Calculated properties

Sc3C4 (C2/m, no. 12) by r²SCAN → density ρ 3.60 g/cc, E_coh per atom 6.63 eV per atom, electronic DOS g(EF) 0.273 per eV per atom
SiP2O7 (R-3, no. 148) by the RPA on formation and cohesion (on r2SCAN's orbitals) → E_f (RPA) -2.48 eV per atom, RPA cohesive energy 5.32 eV per atom
ZrTcO4 (P-421m, no. 113) by r²SCAN → magnetic moment 0.00 μB per atom
NaSr8Ta3O15 (P63/m, no. 176) by r²SCAN → formation enthalpy -3.01 eV per atom
Co3Ni (P63/mmc), (30-31) surface by r²SCAN → electron work function 4.75 eV
Ag2PaSbO6 (R3, no. 146) by HSE → computed minimum direct band gap 3.00 eV
ZnScGaZrN4 (P3m1, no. 156) by r²SCAN → magnetic moment 0.00 μB per atom
AgAuCF6 (P-1, no. 2) by r2SCAN+rVV10 → computed band gap 2.26 eV
Li2Al2CrO5 (C2/m, no. 12) by r2SCAN+U → density ρ 3.87 g/cc, E_compound − E_competing phases 57 meV per atom
Sr9Ga20O34Cl10 (P-3, no. 147) by r2SCANh → computed band gap with SOC 4.05 eV
FeMo3O6 (Iba2, no. 45) by r2SCAN+U → shear elastic modulus 57 GPa, Young's modulus 154 GPa
SrMgPF (Pnma, no. 62) by r²SCAN → density ρ 3.20 g/cc, E_compound − E_competing phases 143 meV per atom, E_coh per atom 4.11 eV per atom
GaSb3O6 (R3c, no. 161) by r2SCAN+rVV10 → density ρ 4.62 g/cc, E_compound − E_competing phases 114 meV per atom, E_coh per atom 4.36 eV per atom
Co2FeOsO6 (R3, no. 146) by r2SCAN+U → bulk elastic modulus 203 GPa
Sr2(C2O4)(O2) (Cmmm, no. 65) by r²SCAN → average volume per atom 14.7 A^3/atom [expt.: Sr2(C2O4)(O2) (Pnma): volume 12.76 Å³/atom (diffraction)]
NdInVN3 (Pca21, no. 29) by r²SCAN (remark: 4f moments left out) → magnetic moment 0.00 μB per atom
rhombohedral BiFeO3 (R3c) by r2SCAN+U → maximum on-site magnetic moment 3.89 Bohr magnetons, magnetization 0.00 T, min(E_non-FM) − EFM -210 meV per magnetic atom [expt.: ordered moment 4.11 μB (rhombohedrally distorted perovskite, single crystal, for Fe); BiFeO3 (rhombohedral, R3c): saturation magnetisation 0.00616 T (film, weak ferromagnetism, from M-H loop)]
hexacelsian (BaAl2Si2O8) (P-3, no. 147) by derived from diffusion Monte Carlo on cohesion (with LDA's fixed nodes) and from the RPA on formation and cohesion (on r2SCAN's orbitals) → RPA underestimate of E_coh 0.36 eV per atom
TlAg2IO6 (10-11) (R-3, no. 148) by r2SCAN+rVV10 → electron work function 5.27 eV
ScPdB (Pmmm, no. 47) by r²SCAN → formation enthalpy -0.82 eV per atom
Au5VO4 (P-1, no. 2) by r2SCAN+U → formation enthalpy -0.82 eV per atom
Ta (P6/mmm, no. 191) by r²SCAN → density ρ 16.11 g/cc, E_coh per atom 7.84 eV per atom, electronic DOS g(EF) 0.858 per eV per atom [expt.: Ta (Im-3m): density 16.6 g/cm³ (bulk); Ta (phase not stated): cohesive energy 782.5 kJ/mol (298 K, enthalpy of sublimation at 25 C)]
Bi2NiO5 (P21/c) by r2SCAN+U+rVV10 → maximum on-site magnetic moment 1.66 Bohr magnetons, magnetization 0.00 T, min(E_non-FM) − EFM -33 meV per magnetic atom
Cd3IrO6 (R-3c, no. 167) by r²SCAN → average volume per atom 14.2 A^3/atom
Sr2Zn2SiN4 (C2/c, no. 15) by r²SCAN → density ρ 5.13 g/cc, E_compound − E_competing phases 38 meV per atom, E_coh per atom 4.19 eV per atom
CrFe2NiB4 (Pmma, no. 51), double counting: fixed, bands: r2scan, kelvin: 600 by r2SCAN+DMFT at 600 K with a fixed double counting, paramagnetic → charge gap of the paramagnetic DMFT solution 0.0 eV, maximum persistent local magnetic moment along one axis in the paramagnetic state (DMFT) 1.06 Bohr magnetons, largest DMFT instantaneous on-site magnetic moment (z component) 1.94 Bohr magnetons
RbSrBr3 (Cmcm) by HSE → computed minimum direct band gap 5.59 eV
CaCoC (P21/c, no. 14) by r²SCAN → shear elastic modulus 45 GPa, Young's modulus 119 GPa
Na4Mn2Sc3RhO10 (P3m1) by HSE → computed band gap 2.60 eV
LiBa3Sc2GaAs2O5 (I-4m2, no. 119), light: sun, lifetime: 1, gap: G0W0, bands: semilocal by AMSET (on r2SCAN's bands) → electron mobility in the cell 45.0 cm²/Vs, hole mobility in the cell 18.2 cm²/Vs
MgNi2CoO6 (R3) by r2SCAN+U → maximum on-site magnetic moment 1.62 Bohr magnetons, magnetization 0.00 T, min(E_non-FM) − EFM -22 meV per magnetic atom
YHf3N3 (P2/m, no. 10) by r²SCAN → formation enthalpy -1.68 eV per atom